{"formula": "LiYNi2Ge2", "sg": "P-3m1", "xc": "r2SCAN", "cell volume per atom [A^3/atom]": 15.5}
{"formula": "LiPtRhO4", "sg": "Imma", "xc": "r2SCAN", "cell volume per atom [A^3/atom]": 11.3}
{"formula": "C4H2CdN2O2", "sg": "C2/c", "measured": "volume = 10.46 Å³/atom (100 K, diffraction)", "xc": "r2SCAN+rVV10", "cell volume per atom [A^3/atom]": 10.3}
{"formula": "KCaSbI6", "sg": "P312", "xc": "r2SCAN+rVV10", "cell volume per atom [A^3/atom]": 44.0}
{"formula": "Ba2Ca2BiSbN", "sg": "I4mm", "xc": "r2SCAN+rVV10", "cell volume per atom [A^3/atom]": 31.1}
{"formula": "PtP2Br8", "sg": "C2/m", "xc": "r2SCAN+rVV10", "cell volume per atom [A^3/atom]": 32.4}
{"formula": "CaPd2Sb2", "sg": "I4/mmm", "xc": "r2SCAN", "cell volume per atom [A^3/atom]": 22.9}
{"formula": "AgPdTe4", "sg": "C2/m", "xc": "r2SCAN+rVV10", "cell volume per atom [A^3/atom]": 25.7}
{"formula": "SrAg2Se2", "sg": "I4/mmm", "xc": "r2SCAN", "cell volume per atom [A^3/atom]": 23.6}
{"formula": "KPdPaS3", "sg": "Cmcm", "xc": "r2SCAN", "cell volume per atom [A^3/atom]": 23.8}
{"formula": "Cu6GaSn", "sg": "P-6m2", "xc": "r2SCAN", "cell volume per atom [A^3/atom]": 13.1}
{"formula": "BaCaRh2In4", "sg": "Amm2", "xc": "r2SCAN", "cell volume per atom [A^3/atom]": 24.1}
{"formula": "Sb5O7F", "sg": "C2/m", "xc": "r2SCAN+rVV10", "cell volume per atom [A^3/atom]": 17.0}
{"formula": "AgZn4Ga5", "sg": "C2/m", "xc": "r2SCAN", "cell volume per atom [A^3/atom]": 17.1}
{"formula": "AgPt2Te3", "sg": "P-3m1", "xc": "r2SCAN", "cell volume per atom [A^3/atom]": 24.6}
{"formula": "Ba3O2", "sg": "I41md", "xc": "r2SCAN+rVV10", "cell volume per atom [A^3/atom]": 36.4}
{"formula": "brannerite PuTi2O6", "xc": "r2SCAN+U", "cell volume per atom [A^3/atom]": 12.4}
{"formula": "Y5GaAl2", "sg": "I4/mcm", "xc": "r2SCAN", "cell volume per atom [A^3/atom]": 26.8}
{"formula": "EuPdPb2", "sg": "Cmcm", "xc": "r2SCAN", "cell volume per atom [A^3/atom]": 26.0}
{"formula": "Zr2S3", "sg": "P21/m", "xc": "r2SCAN", "cell volume per atom [A^3/atom]": 21.3}
{"formula": "NaAgMnCl6", "sg": "C2", "xc": "r2SCAN+U+rVV10", "cell volume per atom [A^3/atom]": 23.7}
{"formula": "CsAgPtF6", "sg": "P312", "xc": "r2SCAN", "cell volume per atom [A^3/atom]": 21.2}
{"formula": "HfZrNb2", "sg": "Cmm2", "xc": "r2SCAN", "cell volume per atom [A^3/atom]": 20.3}
{"formula": "Li7NpSe6", "sg": "R3", "xc": "r2SCAN", "cell volume per atom [A^3/atom]": 21.4}
{"formula": "YScSe3", "sg": "Pnma", "xc": "r2SCAN", "cell volume per atom [A^3/atom]": 24.3}
{"formula": "(C4H10N2)(C6H6O2)", "sg": "P-1", "measured": "volume = 8.25 Å³/atom (150 K, diffraction)", "xc": "r2SCAN+rVV10", "cell volume per atom [A^3/atom]": 7.8}
{"formula": "La4PtGa3", "sg": "Pmm2", "xc": "r2SCAN", "cell volume per atom [A^3/atom]": 27.2}
{"formula": "LiPbF3", "sg": "R3c", "xc": "r2SCAN", "cell volume per atom [A^3/atom]": 12.3}
{"formula": "BaLa4Cr4TiO15", "sg": "C2/c", "xc": "r2SCAN+U", "cell volume per atom [A^3/atom]": 11.9}
{"formula": "NbW2Mo", "sg": "Fm-3m", "xc": "r2SCAN", "cell volume per atom [A^3/atom]": 16.2}
{"formula": "CeAu2Si2", "sg": "I4/mmm", "measured": "volume = 18.89 Å³/atom (diffraction)", "xc": "r2SCAN", "cell volume per atom [A^3/atom]": 19.1}
{"formula": "BiMn2Se4", "sg": "Cmcm", "xc": "r2SCAN", "cell volume per atom [A^3/atom]": 22.6}